Calculated properties

formula	space group	functional	result	observed
BaSe2	C2/c, monoclinic	r2SCAN+rVV10	magnetization M 0.00 Bohr magnetons per atom	-
Sn3Ca	Pm-3m, cubic	PBE	formation energy -0.39 eV per atom	formation enthalpy -180 kJ/mol (give or take 0.044, at 298 K)
YAlB2O6	R-3, rhombohedral	r2SCAN	computed band-gap energy 6.14 eV	-
L12 Zn3Nb(100)	Pm-3m, cubic	PBE	E_surf 1.79 J/m²	-
SiC: 4H-SiC with 1 N and 1 H added, structure 7d41b1	-	PBEsol	E − E_start 0.55 eV	-
Lu3SbS6(010)	C2/c, monoclinic	r2SCAN+rVV10	VBM depth below vacuum 5.97 eV	-
Lu2S3	Pnma, orthorhombic	r2SCAN	formation energy -2.27 eV per atom	-
MoBiNaO6	R3, rhombohedral	r2SCAN+U	mass density 5.99 g/cm^3; energy above the convex hull of competing phases 204 meV per atom	-